DFT results

Indium replacing aluminum in tetragonal Al2SbAs [P-4m2, no. 115] (1 of 16 replaced) was studied in GGA-PBE, where its lattice parameter a equals 4.246 angstrom, its c equals 6.014 angstrom, its average bond length at the dopant site (4 nearest neighbors) equals 2.740 angstrom and its volume change per atom equals 1.248 %.
Within GGA-PBE, hafnium replacing zirconium in tetragonal ZrTiO4 [I-4m2, no. 119] (1 of 5 replaced) is found to have a lattice parameter a of 3.918 angstrom, a c of 10.24 angstrom, an average bond length at the dopant site (6 nearest neighbors) of 2.073 angstrom and a volume change per atom of -0.303 %.
orthorhombic ScVSi4 [F222, no. 22] was studied in GGA-PBE, where its lattice parameter a equals 4.849 angstrom, its length of lattice vector b equals 8.334 angstrom, its c equals 8.643 angstrom, its density equals 3.960 g/cm3, its nearest-neighbor distance averaged over all atoms equals 2.561 angstrom and its shortest interatomic distance equals 2.547 angstrom.
Mn [P4132] was studied in DFT-LDA, where its lattice parameter a equals 5.892 angstrom, its density equals 8.921 g/cm3, its nearest-neighbor distance averaged over all atoms equals 2.306 angstrom and its shortest interatomic distance equals 2.249 angstrom. Measurements on Mn (α, body-centered cubic, I-43m) find a density of 7.44 g/cm³.
tetragonal Ru2GeSi [P4/mmm, no. 123] was studied in GGA-PBEsol, where its lattice parameter a equals 2.952 angstrom, its c equals 5.934 angstrom, its density equals 9.727 g/cm3, its nearest-neighbor distance averaged over all atoms equals 2.546 angstrom and its shortest interatomic distance equals 2.531 angstrom.
hexagonal Ge2Sb2Te5 [P-3m1, no. 164] was studied in rVV10, where its lattice parameter a equals 4.351 angstrom and its c equals 17.35 angstrom. Measurements on Ge2Sb2Te5 (P-3m1) find a = 4.226, c = 17.281 Å (trigonal, single crystal).
A (110) film of ScPdSb (about 9 Å thick (on the ordered crystal's own axes)) was studied in GGA-PBEsol, where its lattice parameter a equals 4.446 angstrom, its length of lattice vector b equals 6.288 angstrom, its nearest-neighbor distance averaged over all atoms equals 2.647 angstrom and its thickness d from the bottommost to the topmost atom equals 6.951 angstrom.
Within GGA-PBE, CaMg2N2 [P-3m1] is found to have a lattice parameter a of 3.555 angstrom, a c of 6.117 angstrom, a density of 2.894 g/cm3, a nearest-neighbor distance averaged over all atoms of 2.228 angstrom and a mean separation ⟨d⟩ between nitrogen and its 4 closest neighbors of 2.172 angstrom. In the lab, CaMg2N2 (P-3m1) shows a = 3.54, c = 6.091 Å.